PBEsol run on monoclinic MgRuSn2O6 [C2/m, no. 12] finished: volume = 11.5 Å³ per atom
PBEsol+U+SOC run on MnAlF5 [Immm], +2.4% biaxial strain in the (100) plane finished: largest spin moment on one atom = 4.695 μB, largest orbital moment on one atom, in size = 0.000 μB [measured: unstrained MnAlF5 (phase not stated): ordered moment = 4.05 μB (for Mn, 1.2 K)]
r2SCAN run on hexagonal Mg2CoSn [P6_3/mmc, no. 194], -1% [11-20] uniaxial strain finished: calculated band gap = 0.00 eV
LDA run on monoclinic ZrTiV4Mo6 [C2/m, no. 12] (remark: doubtful: it includes the strain energy of another functional's geometry) finished: energy of mixing from TiV2Mo3 and ZrV2Mo3 in the Cmmm structure = 5.635 meV/atom
PBEsol run on tetragonal Nb3VMo4 [P4/mmm, no. 123] finished: density of states within about 0.2 eV of the Fermi level = 0.609 states/eV per atom, shear modulus (Hill average) = 80.57 GPa, Young's modulus (Hill average) = 216.8 GPa, elastic constant C11 = 407.5 GPa, elastic constant C12 = 144.8 GPa, elastic constant C13 = 146.4 GPa
HISS run on cubic cobalt mononitride (CoN) [F-43m, no. 216], at 9 GPa finished: calculated band gap = 0.00 eV
HISS run on trigonal CsYHgBr6 [P312, no. 149], at 2 GPa finished: calculated band gap = 3.51 eV
PET-OMat-S (machine-learned potential) run on tetragonal HfNbCu [P4/nmm, no. 129] finished: shear modulus (Hill average) = 46.69 GPa, Young's modulus (Hill average) = 125.4 GPa, elastic constant C11 = 187.1 GPa, elastic constant C12 = 106.2 GPa, elastic constant C13 = 97.63 GPa, elastic constant C33 = 221.1 GPa
PBEsol run on LiCuAl2SeTe3 [P1] finished: longitudinal speed of sound in a polycrystal = 3.920 km/s, transverse speed of sound in a polycrystal = 2.052 km/s, elastic Debye temperature = 229.8 K
HSE06+BSE run on orthorhombic SrGeSn2O6 [Imm2, no. 44] finished: binding energy of the lowest direct exciton = 0.452 eV, refractive index at 589 nm with excitons = 2.345
r2SCAN+D3(BJ) run on Hf3S5Se [Cm] finished: volume = 22.9 Å³ per atom
RPA@r2SCAN run on BeHgS2 [P-4m2] (remark: doubtful: the cell and its end members may not have kept one structure) finished: energy of mixing from BeS and HgS in the F-43m structure = 87.45 meV/atom
PBEsol run on tetragonal Li2Be2PSb [P4mm, no. 99] finished: mean electron effective mass = 0.31 electron masses
PBEsol run on tetragonal Mg2AuGaSe4 [I-42m, no. 121], at 8 GPa finished: volume = 22.4 Å³ per atom
PBEsol run on hexagonal KInGe [P-6m2, no. 187] finished: density of states within about 0.2 eV of the Fermi level = 0.107 states/eV per atom
GAM run on rhombohedral In5NP2As2 [R3m, no. 160] finished: calculated band gap = 0.00 eV
r2SCAN run on Mn2HfGeN4 [Cm] (remark: not the ground state; doubtful: two programs disagree under PBEsol) finished: formation energy = -0.41 eV per atom
r2SCAN run on Pb3Sn2S4Se [R3m], -1.6% biaxial strain in the (0001) plane (remark: doubtful: the cell's symmetry or starting geometry may have kept it from a lower structure) finished: lattice constant c = 52.46 Å
PBEsol+SOC run on rhombohedral LiCeS2 [R-3m, no. 166] finished: density of states within about 0.4 eV of the Fermi level = 1.593 states/eV per atom, largest spin moment on one atom = 0.840 μB, largest orbital moment on one atom, in size = 0.665 μB
MACE-MPA-0 (machine-learned potential) run on NaZnIrH6 [F-43m] (remark: without LO-TO splitting) finished: highest zone-center phonon frequency = 2123 cm⁻¹
PBEsol run on MoIr [P4/mmm] finished: volume = 14.5 Å³ per atom [measured: MoIr (Pmma): volume = 14.64 Å³/atom (diffraction)]
PBEsol run on tetragonal LiAgIn2S4 [I-4, no. 82] finished: lowest optical phonon at the zone centre (negative if imaginary) = 51.72 cm⁻¹
LDA run on monoclinic InAl3P2Sb2 [Cm, no. 8], -2% isotropic strain within the (001) plane finished: energy relative to the unstrained cell = 7.299 meV/atom, mean in-plane stress, positive in tension = -2.345 GPa
HISS run on Ra2MgF6 [I4/mmm] finished: calculated smallest direct gap = 9.649 eV